Calculated properties

According to PBEsol, trigonal Pd7Ni2Sn2Sb (P-3m1, #164) (P = 8 GPa) has a volume of 14.6 Å³ per atom.
According to HSE06, orthorhombic FePt2Mn (Pmmm, #47) (remark: not the ground state; doubtful: it relaxed to a cell whose proportions differ from the given one's by over 8%) has a calculated band gap of 0.00 eV.
At the PBEsol level, In2Ga2SeTe3 (R3m) (-3.6% biaxial strain in the (0001) plane, other dimensions held) shows a calculated band gap of 0.00 eV.
At the PBEsol level, cubic Y2Si2O7 (Fd-3m, #227) (ε_[110] = -1%, uniaxial) shows a volume of 10.0 Å³ per atom. When unstrained Y2Si2O7 (C2/m) is measured, the volume is 12.91 Å³/atom (100 K, diffraction).
At the r²SCAN level, ZnTl3AsSe4 (P1) shows a hole mass (harmonic mean over directions) of 0.293 m_e.
At the r²SCAN level, K2NiF4-type Ba2ZrO4 (sheared by +1.5% between the [001] and [100] axes) (remark: doubtful) shows a hole mass (harmonic mean over directions) of 1.596 m_e.
At the r²SCAN level, monoclinic Hf4FeCuP2 (Pm, #6) shows a shortest distance from Hf to its first shell of neighbours of 2.568 Å and a longest distance from Hf to its first shell of neighbours of 2.957 Å.
According to GFN1-xTB (tight binding), trigonal TiMoS2Se2 (P3m1, #156) (remark: doubtful: it relaxed to a cell whose proportions differ from the given one's by over 8%) has a volume of 18.6 Å³ per atom.